Computed values

Zn2Ho in Imma by r²SCAN -> volume 19.3 Å3/atom [experiment: volume = 19.98 Å³/atom (diffraction)]
CdPSeS2 in C2/m by rev-vdW-DF2 -> volume 23.4 Å3/atom